DFT results

ordered In₀.₅Al₁.₅O₃ (Pm, no. 6) by PBEsol → hole effective mass mh* harmonically averaged over directions 2.828 m_e
Ba2YNbO6 (Fm-3m), -0.75% uniaxial strain along [111] by PBE (remark: without LO-TO splitting) → top zone-centre optical mode 779 1/cm; vs experiment: unstrained Ba2YNbO6 (Fm-3m): highest zone-centre phonon = 806 cm⁻¹ (powder, Raman)
MnBr2, sheet by LDA (remark: not the ground state) → IP 5.6 eV
NiFe₄ (Fmmm, no. 69), +2% biaxial strain in the (001) plane by PBEsol → calculated band-gap energy 0.0 eV
NiPdGe₂ (Pmn2₁, no. 31), +0.5% uniaxial strain along [001] by MACE-MPA-0 (machine-learned potential) → strain energy 0.093 meV per atom, uniaxial stress (+ tensile, − compressive) 0.399 GPa
Mo₃Ta₃C₂N (P3, no. 143) by PBEsol → V/N 13 Å^3/atom
HfPbCO (P3m1, no. 156), at 6 GPa by rev-vdW-DF2 (remark: doubtful) → cell length a 3.533 Å, c-axis length 6.441 Å, shortest O–X distance (X in the first shell) 1.973 Å, largest O–ligand distance in the first coordination shell 1.973 Å
neodymium oxide bromide (Cmme, no. 67), +1.5% uniaxial strain along [100] by PBEsol → largest O–ligand distance in the first coordination shell 2.318 Å, avg. transverse strain εT -0.958 %
ordered AlSe₀.₅S₀.₅ (P-6m2, no. 187), on the lattice of Ga2SeS by PBE+D3(BJ) → mean NN distance 2.391 Å, Al-site bond length averaged over the 4 nearest neighbours 2.433 Å
PbGeSSe (R3m, no. 160) by PBEsol → K0 50 GPa
rock-salt lead monotelluride (Fm-3m, no. 225) by PBE → calculated band-gap energy 0.9 eV; vs experiment: band gap = 0.31 eV (rock salt, 300 K)
ordered In₀.₂₅Al₀.₇₅As (P2/m, no. 10), at 5 GPa by r²SCAN → V/N 18 Å^3/atom
ScInN2 (R-3m), -1.5% uniaxial strain along [0001] by r²SCAN → calculated band-gap energy 2.4 eV
ordered Hg₀.₂Zn₀.₈S (R3m, no. 160) by SevenNet-0 (machine-learned potential) → C44 21.80 GPa
PbHfCd₂O₆ (I4/m, no. 87) by mBJ → calculated smallest direct gap 2.506 eV
CuCdS2 (P-4m2) by LDA (remark: without LO-TO splitting) → top zone-centre optical mode 337 1/cm
weberite-type TaY₃O₇ (C222₁, no. 20), +1% uniaxial strain along [010] by PBEsol → largest Ta–ligand distance in the first coordination shell 2.025 Å, avg. transverse strain εT -0.261 %
In₃Ag₂Au (Amm2, no. 38) by r²SCAN → density of states within about 0.2 eV of the Fermi energy 0.277 states/eV per atom
ordered Sc₀.₇₅Al₀.₂₅N (Pm, no. 6) by r²SCAN → V/N 13 Å^3/atom
rock-salt titanium(III) nitride, +2% uniaxial strain along [001] by PBEsol → mass per unit volume 5.446 g cm⁻³, mean NN distance 2.097 Å, shortest Ti–X distance (X in the first shell) 2.097 Å, largest Ti–ligand distance in the first coordination shell 2.145 Å, avg. transverse strain εT -0.294 %; vs experiment: unstrained TiN (cubic, Fm-3m): density = 5.4 g/cm³ (293 K)
NiPd (P-6m2) by EAM (force field) → C44 34.74 GPa, Voigt-Reuss-Hill Poisson ratio ν_VRH 0.363, speed of sound (longitudinal, polycrystalline) 4.541 km/s, polycrystalline shear wave velocity 2.103 km/s, Debye temperature from elastic constants 298.0 K
ordered W₀.₅Mo₀.₅O₂ (P-6m2, no. 187), -0.5% uniaxial strain along [1-100] by PET-MAD-S 1.6+D3(BJ) (machine-learned potential) → V/N 12 Å^3/atom
Pb₂Mg₃SiCl₁₈, nanosheet by PBEsol+D3(BJ) → IP 7.7 eV
VTaTi₂Si₄ (Pmmm, no. 47) by PBEsol → density of states within about 0.2 eV of the Fermi energy 0.540 states/eV per atom, modulus of rigidity (Hill average) 72.68 GPa, Hill-averaged Young's modulus 189.7 GPa, Voigt-Reuss-Hill Poisson ratio ν_VRH 0.305, speed of sound (longitudinal, polycrystalline) 6.341 km/s, polycrystalline shear wave velocity 3.359 km/s
NbTaSe₅ (Cm, no. 8) by PBE → average Se-site bond length (first coordination sphere) 2.482 Å
CuNaTe (P4/nmm, no. 129) by r²SCAN → V/N 23 Å^3/atom; vs experiment: volume = 22.73 Å³/atom (diffraction)
GaLaTe₃ (P3m1, no. 156) by PBE+D3(BJ) → mass per unit volume 5.697 g cm⁻³, mean NN distance 2.841 Å, cell length a 4.410 Å, c-axis length 10.23 Å, Ga-site bond length averaged over the 4 nearest neighbours 2.726 Å; vs experiment: GaLaTe3 (hexagonal): density = 6.41 g/cm³ (X-ray density)
SnTiBa₂O₆ (P4/mmm, no. 123) by MACE-MPA-0 (machine-learned potential) → heat of formation -2.8 eV per atom
cadmium metastannate (R32, no. 155), +3% biaxial strain in the (0001) plane by PBEsol → average electron effective mass 0.13 m_e
ZnTa₃ (Pmm2, no. 25) by PBEsol → V/N 17 Å^3/atom
ordered Mg₀.₅Cd₀.₅Cl₂, nanosheet, +4% uniaxial strain in its plane, at right angles to a shortest lattice vector, other dimensions held by PET-OMAD-S+D3(BJ) (machine-learned potential) (remark: without LO-TO splitting) → top zone-centre optical mode 319 1/cm
ordered Ta₀.₅Nb₀.₅As₀.₅P₀.₅ (Imm2, no. 44) by PBE (remark: doubtful) → average Fermi velocity 3.232 10⁵ m/s